DFT results

Calculations on AlBiInSb in Pmm2 with HSE06 (remark: without LO-TO splitting) yield a maximum zone-center phonon frequency (no LO-TO splitting) of 302 1/cm. Calculations on SrS2 (strontium sulfide) in I4/mcm (at 3 GPa) with r2SCAN (remark: without LO-TO splitting) yield a maximum zone-center phonon frequency (no LO-TO splitting) of 502 1/cm. Measurements on SrS2 (C2/c) find a highest zone-centre phonon of 474 cm⁻¹ (nanostructure, Raman). Calculations on CaMgGe (calcium magnesium germanide) in F-43m with r2SCAN (remark: without LO-TO splitting) yield a maximum zone-center phonon frequency (no LO-TO splitting) of 229 1/cm. Calculations on MoNi2Ru in P4/mmm with HSE06 (remark: without LO-TO splitting) yield a maximum zone-center phonon frequency (no LO-TO splitting) of 229 1/cm. Calculations on Ge2Se8SiSn in P-4 with PBEsol (remark: without LO-TO splitting) yield a maximum zone-center phonon frequency (no LO-TO splitting) of 429 1/cm. With PBEsol, we obtain for BaCa2P2 (barium calcium phosphide) in P-3m1 (+1.5% uniaxial strain along [11-20]) (remark: without LO-TO splitting) a maximum zone-center phonon frequency (no LO-TO splitting) of 243 1/cm. With HSEsol+SOC, we obtain for Cs2GeP2 in Ibam (-3.6% biaxial strain in the (100) plane) (remark: without LO-TO splitting) a maximum zone-center phonon frequency (no LO-TO splitting) of 391 1/cm. With SevenNet-0+D3(BJ) (machine-learned potential), we obtain for Ca2AlTaO6 (calcium aluminum tantalum oxide) in Fm-3m (remark: without LO-TO splitting) a maximum zone-center phonon frequency (no LO-TO splitting) of 942 1/cm.